Simulation summary

SrO (strontium monoxide) in P63/mmc (+2% biaxial strain in the (11-20) plane) was studied in HSE, where its mean atomic volume equals 17 A^3/atom. Measurements on unstrained SrO (Fm-3m) find a volume of 17.18 Å³/atom (diffraction).

Ti2RuNiSb2 in I-42d was studied in MACE-MPA-0 (machine-learned potential), where its elastic stiffness constant C44 equals 50.98 GPa, its Poisson's ratio (Voigt–Reuss–Hill average) equals 0.323, its polycrystalline longitudinal sound velocity equals 5.582 km/s, its S-wave velocity of the polycrystalline material equals 2.853 km/s and its Debye temperature ΘD from the average sound velocity equals 360.5 K.

MnZn2WO6 in P1 (spins 120° spiral) was studied in GGA-PBEsol, where its mean nearest-neighbour distance equals 1.926 Å.

Within HSE, MgPt5P in P4/mmm (remark: doubtful: it includes the strain energy of another functional's geometry) is found to have a heat of formation of -0.8 eV per atom.

Ta4TiCrFe2 in P4/mmm (on the lattice of Ta4TiNbFe2) was studied in PBEsol+DMFT, where its largest persistent d-electron local moment in the paramagnet equals 0.459 μB, its largest unscreened (instantaneous) d-shell local moment equals 1.819 μB and its effective mass enhancement equals 1.458.

Within r²SCAN, CoPtAs in P4/nmm is found to have a mean atomic volume of 14 A^3/atom.

Within r²SCAN, SrRuO3 (monostrontium ruthenate) in I4/mcm (at 3 GPa) is found to have a volume change of -1.543 %.

AlRu7 in P2/m was studied in SevenNet-0 (machine-learned potential), where its heat of formation equals 0.0 eV per atom.